Calculated properties

Task: estimate the DFT-r2SCAN result for the (101) surface of Ba5Bi3O (I4/mcm).
Answer: γ_surf 0.5 J m-2

Task: estimate the r²SCAN+U result for olivine-type LiCoAsO4.
Answer: formation energy per atom -1.7 eV per atom

Task: estimate the phonons alone in r²SCAN, at 300 K result for Zr4BN3 (Pm-3m, no. 221).
Answer: electronic mean free path ℓ at T = 300 K from r²SCAN, with any spin–orbit coupling correction included 6.2 nm and phonon contribution to the electrical resistivity at 300 K at the r2SCAN level, with any spin-orbit coupling (SOC) correction included 23.18 μΩ cm

Task: estimate the r²SCAN+rVV10 result for the PbY2Te4 (40-1) surface (C2/m, no. 12).
Answer: γ_surf 0.4 J m-2

Task: estimate the r²SCAN with the coupling to phonons result for Sc2AsSe (R-3m, no. 166).
Answer: electronic heat capacity coefficient γ_el (r2SCAN functional) 5.08 mJ/(mol K²)

As measured, Sr2Pb2CuFeO6 (Pnc2) has a volume of 15.34 Å³/atom (diffraction).
Task: estimate the r²SCAN+U result for Sr2Pb2CuFeO6 (Pnc2, no. 30).
Answer: volume 16 A^3/atom

Task: estimate the DFT-r2SCAN result for BaY2Se4 (Pnma, no. 62).
Answer: high-frequency dielectric constant ε_∞ (r2SCAN) 6.17

Q: What does harmonic phonons in HSE06 (as a correction to r²SCAN's) give for LuCuO2 (R-3m, no. 166) (element: Cu)?
A: The lowest HSE06 optical phonon frequency at Γ (negative if imaginary) is 115 cm^-1, the ω_max(Γ) (HSE06, no LO-TO splitting) is 683 cm^-1, the wavenumber of the softest cell-doubling phonon with the HSE06 hybrid functional (negative when imaginary) is 31 cm^-1, the HSE06 most negative phonon frequency (0 if no imaginary modes) is 0 cm^-1, the maximum phonon frequency (HSE06) is 736 cm^-1 and the ⟨ω_ph⟩ (HSE06) is 297 cm^-1.

Task: estimate the an optimally tuned hybrid (PBE-based) result for CaWO4 (I41/a).
Answer: tuned short-range exact-exchange admixture 24.7 % and spatial spread of the Wannier orbital on which the hybrid functional is tuned 1.09 Å²

Task: estimate the DFT-r2SCAN result for Gd2Ni2O5 (C2/c, no. 15).
Answer: modulus of elasticity in shear 62 GPa and E-modulus 164 GPa

Task: estimate the a search for other structures (r²SCAN, from learned potentials' guesses) result for Ag2CdSiTe4 (I-4, no. 82).
Answer: ΔE from this crystal to the lowest-energy alternative found by structure search 7 meV/atom

Task: estimate the r²SCAN+U result for Sr2Cu(OH)6 (P21/c) (remark: the magnetic order is undecided).
Answer: largest atomic magnetic moment 0.68 μB, net magnetization 0.00 T and energy of the lowest non-ferromagnetic order relative to the ferromagnetic state 0.0 meV per magnetic atom

Task: estimate the r²SCAN+U result for the (10-1) face of angelellite (Fe4O3(AsO4)2).
Answer: γ_surf 0.8 J m-2

Q: What does AMSET (on HSE06's bands) give for Tl2CeCu2Se4 (C2/m, no. 12) (wavelength: 850, thickness: 1500, diameter: 30, bias: 3, gap: HSE06, bands: hse06)?
A: The μ_e in the photodiode is 0.3 cm²/Vs and the μ_h (photodiode) is 4.7 cm²/Vs.

Q: What does DFT-r2SCAN give for La2PtZn (Pmmn) (no spin)?
A: The mass density is 8.78 g/cm3, the cohesive energy of the solid is 4.51 eV per atom and the total DOS at the Fermi energy is 0.624 per eV per atom.

Q: What does PBEsol, for the best-conducting or the mean polarisation give for half-Heusler MgPtSb (wavelength: 633, thickness: 10) (remark: above a zero of ε1 at 2.01 eV that is too damped to count)?
A: The lowest plasmon energy ħω_p (highest-conductivity or averaged polarization) is 14.83 eV.

Task: estimate the a fit to the RPA's screening (on r²SCAN's bands) result for AgMg2GaTe4 (I-4, no. 82).
Answer: reciprocal screening length 1.12 Å⁻¹

Task: estimate the DFT-HSE06 result for SrSnGeO5 (C2/c, no. 15) (wavelength: 589).
Answer: refractive index n at 589 nm from the HSE06 band structure 1.80 and optical birefringence at a wavelength of 589 nm based on the HSE06 electronic structure 0.036

In the lab, Si2ON2 (Cmc21) shows a formation enthalpy of -925 kJ/mol (sinoite, 298.15 K).
Q: What does DFT-PBEsol give for sinoite (Si2ON2)?
A: The formation energy per atom is -1.7 eV per atom.

Q: What does G0W0@HSE06 give for Zn4OTe3 (P-43m) (start: HSE06)?
A: The lowest direct HSE06+G0W0 bandgap is 0.83 eV and the difference between the lowest direct and fundamental band gaps (E_dir − E_g) from G₀W₀ on top of HSE06 is 0.00 eV.

In the lab, Pb3Mg3(TeO6)(PO4)2 (P321) shows a volume of 13.88 Å³/atom (296 K, diffraction).
Q: What does r²SCANh give for Pb3Mg3(TeO6)(PO4)2 (P321, no. 150)?
A: The volume is 14 A^3/atom.

Measurements on Sr2NiMoO6 (I4/m) find an ordered moment of 1.92 μB (for Ni, 2 K, neutron powder diffraction).
Q: What does r²SCAN+U give for Sr2NiMoO6 (I4/m, no. 87)?
A: The largest atomic magnetic moment is 1.70 μB, the net magnetization is 0.00 T and the energy of the lowest non-ferromagnetic order relative to the ferromagnetic state is -17 meV per magnetic atom.

Q: What does r²SCAN+rVV10 give for the Ga2Te5 (110) surface (I4/m, no. 87)?
A: The γ_surf is 0.3 J m-2.

Q: What does DFT-r2SCAN give for SmRh3C (Pm-3m, no. 221)?
A: The phonon-limited resistivity at 300 K along the most conductive direction (r2SCAN) is 22.01 μΩ cm.